Calculated properties

Calculations on Sn$_{7}$Ge$_{3}$Si$_{6}$ (Pm) (+1.5% biaxial strain in the (010) plane) with PET-MAD-S 1.6 (machine-learned potential) yield a cell volume per atom of 27.4 Å³ per atom.
Calculations on CaK$_{2}$H$_{2}$Br$_{2}$ (P4/mmm) with PBE+D3(BJ) yield a cell volume per atom of 28.1 Å³ per atom.
Calculations on GaMnCu$_{2}$Se$_{4}$ (I$\bar{4}$) (-0.8% biaxial strain in the (001) plane) with GGA-PBE yield a cell volume per atom of 22.4 Å³ per atom.
With rev-vdW-DF2, we obtain for Al$_{2}$NP (P3m1) a cell volume per atom of 15.1 Å³ per atom.
Calculations on NaBr2F (P4/mmm) with LDA yield a cell volume per atom of 21.8 Å³ per atom.
With GGA-PBEsol, we obtain for PdNiSi (P-62m) (+3% uniaxial strain along [0001]) a cell volume per atom of 12.4 Å³ per atom.
Calculations on TaSiC$_{2}$ (Pmm2) with rev-vdW-DF2 yield a cell volume per atom of 11.6 Å³ per atom.
Calculations on Bi$_{2}$Sn$_{2}$Se$_{5}$ (Cm) with r²SCAN yield a cell volume per atom of 30.0 Å³ per atom.
With GGA-PBEsol, we obtain for WTiC (P3m1) a cell volume per atom of 12.3 Å³ per atom.
With GGA-PBE, we obtain for Au4InGa (C2) a cell volume per atom of 19.3 Å³ per atom.
Calculations on MoVTe2Se2 (P3m1) with rev-vdW-DF2 yield a cell volume per atom of 22.6 Å³ per atom.
Calculations on VHf$_{2}$C$_{3}$ (C2/m) with PET-OMAD-S (machine-learned potential) yield a cell volume per atom of 11.1 Å³ per atom.
Calculations on diamond cubic Si (Fd-3m) with GGA-PBEsol yield a cell volume per atom of 20.1 Å³ per atom. Measurements on it find a volume of 20.02 Å³/atom (300 K, diffraction).
Calculations on beta-nickel diarsenide with WC yield a cell volume per atom of 16.4 Å³ per atom. In experiments on NiAs2 (Pnnm), the volume is 16.29 Å³/atom (diffraction).
Calculations on A15 IrMo$_{3}$ (+2.4% biaxial strain in the (001) plane) with GGA-PBEsol yield a cell volume per atom of 15.6 Å³ per atom.
Calculations on Pd$_{5}$B (I4/mmm) with r²SCAN+rVV10 yield a cell volume per atom of 13.9 Å³ per atom.